DFT results

formula & symmetry & system & functional & remark & result & measured \\
\hline
rubidium palladium carbide (Rb₂PdC₂) & P3̄m1, no. 164 & (112̄0) face, 8.0 Å thick & PET-OMat-S+D3(BJ) (machine-learned potential) & - & surface energy γ 0.4 J/m^2 & - \\
C1 Nb2 S2 & R3̄m, no. 166 & two-dimensional crystal, 2L & PBE+D3(BJ) & - & cleaving energy 0.6 J/m^2 & - \\
cubic LaAlO3 & Pm-3m & - & hybrid DFT (HSE06) & - & calculated band gap Eg 4.9 eV & LaAlO3 (R-3c): band gap = 5.6 eV (single crystal, optical measurement) \\
Cs3AgO & P63/mmc & - & DFT-PBEsol & doubtful & directional harmonic mean hole mass ⟨1/mh*⟩⁻¹ 1.108 m0 & - \\
HfZr3CN3 & R3m & neutral N vacancy (site 1 of 3), 32-atom cell & DFT-PBEsol & - & mean outward displacement of first-shell atoms from the defect site 0.052 Å; displacement d_max of the most displaced host atom 0.056 Å & - \\
C1 Si5 & C2/m, no. 12 & P substitutional on C (P_C), on 1 of 6 sublattice sites & DFT (r2SCAN) & - & density of states within about 0.4 eV of the Fermi energy 0.088 states/eV per atom & - \\
intermetallic AgCu(001) surface & P4/nmm, no. 129 & 7.2 Å thick & PET-OMat-S (machine-learned potential) & - & surface energy γ 0.9 J/m^2 & - \\
hafnium titanium tin oxide (Hf₂TiSnO₈) & P2, no. 3 & - & DFT-PBE & doubtful & directional harmonic mean hole mass ⟨1/mh*⟩⁻¹ 4.157 m0 & - \\
rhombohedral graphite (C) & R3̄m, no. 166 & two-dimensional crystal, 4L & rev-vdW-DF2 & - & average nearest-neighbour interatomic distance 1.423 Å; geometric thickness (center to center of the outermost atoms) 10.03 Å; average layer spacing d_avg 3.343 Å & - \\
wurtzite MgTe & P63mc & (10-10) surface, 8.0 Å film & PET-OMAD-S+D3(BJ) (machine-learned potential) & - & surface energy γ 0.5 J/m^2 & - \\
ordered In₀.₅Al₀.₅P & P4̄m2, no. 115 & neutral In on the Al site (In_Al), 32-atom supercell & DFT (r2SCAN) & - & calculated energy separation between the highest filled and lowest empty states 1.773 eV & - \\
vacancy-ordered double perovskite Rb2SnCl6 & Fm-3m & - & SevenNet-l3i5 (machine-learned potential) & - & mean atomic volume 31 Å³ per atom & volume = 28.94 Å³/atom (diffraction) \\
C3 N1 Zr4 & Pm3̄m, no. 221 & - & DFT-PBE & - & mean atomic volume 13 Å³ per atom & - \\
SiC & P3m1 & (11-20) surface, 9.3 Å film & hybrid DFT (HSE06) & doubtful: the step to a band edge, which was taken from another method's bands, may not hold here & calculated band gap Eg 0.0 eV & bulk SiC (hexagonal, P63mc): band gap = 3.26 eV \\
Bi3Se4 & R-3m & - & revTPSS & doubtful & density of states within about 0.4 eV of the Fermi energy 0.340 states/eV per atom & - \\
manganese palladium telluride (MnPdTe₂) & P3̄m1, no. 164 & (101̄0) face, 10.7 Å thick & DFT (LDA) & - & work function 5.0 eV & - \\
indium gallium arsenide (In₂GaAs₃) & Imm2, no. 44 & (010) face, 12.6 Å thick & hybrid DFT (HSE06) & - & ionization potential (IP) 5.2 eV & - \\
hexagonal Na₃Sb(0001) surface & P6₃/mmc, no. 194 & 18.9 Å thick & DFT-PBE & - & ionization potential (IP) 2.9 eV & Na3Sb (P63/mmc): ionisation energy = 3.1 eV (film, photoelectric threshold energy, photoemission threshold) \\
InGa2SbAs2 & P3m1 & neutral H interstitial, 24-atom cell & r2SCAN+rVV10 & - & density of states within about 0.4 eV of the Fermi energy 0.113 states/eV per atom & - \\
Ge1 Si4 Sn1 & Imm2, no. 44 & - & DFT-PBE & - & incompressibility 70 GPa & - \\
fluorite-type Al2Cu & Fm-3m & (111) surface, 9.9 Å film & DFT (r2SCAN) & - & calculated band gap Eg 0.0 eV & bulk Al2Cu (Al2Cu type, I4/mcm): band gap = 0 eV (a metal, no gap) \\
α-SnSe & Pnma & sheet, 2 layers & DFT (r2SCAN) & - & ionization potential (IP) 4.6 eV & SnSe (orthorhombic (GeS-type, Pnma)): ionisation energy = 4.92 eV ((100) face, XPS secondary cut-off) \\
BaMn2P2 & I4/mmm & (101) surface, 10.8 Å film & DFT-PBEsol & - & work function 4.0 eV & - \\
tantalum nitride (Ta₄N₅) & I4/m, no. 87 & neutral N monovacancy (V_N) (5-fold site), Ta-rich environment, 36 atoms per supercell & DFT (r2SCAN) & - & ΔEf 0.6 eV & - \\
Li1 S1 Sb1 Se1 & Cc, no. 9 & - & DFT-PBEsol & - & mean atomic volume 21 Å³ per atom & - \\
hexagonal La₂O₃ & - & - & PBE+D3 & - & calculated direct band gap 3.998 eV & La2O3 (C-form, Ia-3): optical gap = 5.6 eV (film, onset of strong absorption, UV absorption edge) \\
rubidium thallium oxide (RbTlO) & P4/nmm, no. 129 & (100) face, 5.1 Å thick & DFT-PBEsol & - & average nearest-neighbour interatomic distance 2.286 Å; film thickness (nucleus to nucleus) 2.817 Å; shortest interatomic distance d_min 2.055 Å & - \\
ordered Sn₀.₂₅Ge₀.₂₅Si₀.₅O₂ & Cmmm, no. 65 & - & revPBE & - & calculated largest energy gap near the Fermi level 2.600 eV; calculated energy separation between the highest filled and lowest empty states 2.600 eV & - \\
Al2 As2 Ga1 P1 & Pm, no. 6 & neutral interstitial H (Hᵢ), 24-atom cell, chemical potentials of the pure elements & r2SCAN+D3(BJ) & doubtful: it includes the strain energy of another functional's geometry & ΔEf 1.8 eV & - \\
As1 Ga6 N5 & P31m, no. 157 & Si substitutional on Ga (Si_Ga) (site 2 of 3), on 1 of 18 sublattice sites & DFT (LDA) & doubtful: it includes the strain energy of another functional's geometry & substitutional energy 0.1 eV & - \\
wurtzite AlN(101̄0) surface & P6₃mc, no. 186 & 8.1 Å thick & PBE+D3(BJ) & - & EA 3.0 eV & AlN (wurtzite, P63mc): electron affinity = 1.9 eV (298 K) \\
ordered Mg₀.₅Cd₀.₂₅Hg₀.₂₅Te & Pm, no. 6 & - & DFT (r2SCAN) & - & cell parameter a 7.521 Å; b lattice parameter 4.612 Å; lattice parameter c 7.978 Å & - \\